Within r2SCAN, Ag1 Al7 [Fm-3m] is found to have a lattice constant a of 8.012 Å, a density of 3.832 g/cm³ and a mean distance to the nearest neighbour of 2.833 Å.
Mn3Co5Pt2 [P3m1] was studied in r2SCAN, where its spin polarisation near the Fermi level equals -57.43 %.
C2 Cd2 Ta1 Ti3 [P3m1] was studied in LDA (remark: doubtful: it includes the strain energy of another functional's geometry), where its formation energy equals -0.55 eV/atom.
As measured, unstrained Bi2 O2 Se1 (body-centred tetragonal, I4/mmm) has an electron mass of 0.14 m_e (single crystal, in the basal plane, 10 K, ARPES). Bi2 O2 Se1 [I4/mmm] (uniaxially strained by -2.4% along [100]) was studied in r2SCAN, where its mean electron effective mass equals 0.19 m_e.
Within r2SCAN, F3 Ga1 V1 [Pm-3m] (+1% equibiaxial strain in (001)) is found to have a volume of 14.2 Å³/atom.
Ag6PNbS8 [P-4m2] was studied in PBEsol, where its hole mass (harmonic mean over directions) equals 0.796 m_e.
Cs1 Gd1 S2 [P6_3/mmc] was studied in SOGGA, where its net magnetic moment equals 1.75 μB/atom.
ordered SnSe1.5Te0.5 [P-6m2] was studied in rev-vdW-DF2, where its volume equals 26.5 Å³/atom.
Within rVV10, I2 Se1 Sr2 [R-3m] is found to have an elastic constant C33 of 30.18 GPa, an elastic constant C44 of 9.75 GPa and a Poisson's ratio (Hill average) of 0.274.
Te2 V1 [P-6m2] (in the MoTe2 lattice) was studied in mBEEF, where its largest spin moment on one atom equals 1.333 μB.
Mo1 O12 Y6 [R-3] was studied in PBEsol, where its lowest optical phonon at the zone centre (negative if imaginary) equals 108.8 cm⁻¹, its mean electronic relative permittivity equals 4.917, its long-wavelength refractive index (mean over directions) equals 2.217 and its birefringence (extraordinary less ordinary index) equals -0.061.
C1 Te2 [Pbcn] was studied in LDA, where its computed band gap equals 1.01 eV.
L12 NbCo3 [Pm-3m] (-1.6% uniaxial strain along [001]) was studied in PET-MAD-S 1.6 (machine-learned potential), where its volume equals 11.6 Å³/atom.
Experiment gives unstrained F3 La1 (P-3c1) a band gap of 9.7 eV. Within HSE06, F3 La1 [P6_3/mmc] (uniaxially strained by -2% along [0001]) is found to have a computed band gap of 9.61 eV.
Cu1 Ga1 Y1 [C2/m] was studied in PBEsol, where its elastic Debye temperature equals 343.9 K.
MnIr2Ga4 [R-3m] was studied in MACE-MPA-0 (machine-learned potential), where its elastic constant C44 equals 25.92 GPa, its Poisson's ratio (Hill average) equals 0.395, its longitudinal speed of sound in a polycrystal equals 4.094 km/s, its transverse speed of sound in a polycrystal equals 1.703 km/s and its elastic Debye temperature equals 230.5 K.